Formula, Space group, Functional, Remark, Result, observed
Pd2Se, Pnma, r²SCAN+rVV10, -, ratio of the two largest principal plasma energies (smaller/larger) 0.94; flat-surface solar absorptance 38 %; visible light transmittance of a film 10 nm thick 27 %; −ε′/ε″ (633 nm) 0.30; reflectance at 633 nm 58 %; 633 nm reflectivity contrast between light polarizations 9 points, -
Bi4As2S3, P-3m1, r²SCAN+rVV10, -, incompressibility 44 GPa, -
hexagonal CuFeO2, -, r2SCAN, -, calculated VBM–CBM gap 0.66 eV, CuFeO2 (R-3m): band gap = 1.15 eV (optical)
pyrochlore Er2Pt2O7, -, HSE06, 4f levels left out, calculated minimum vertical gap between the valence and conduction bands 3.73 eV, -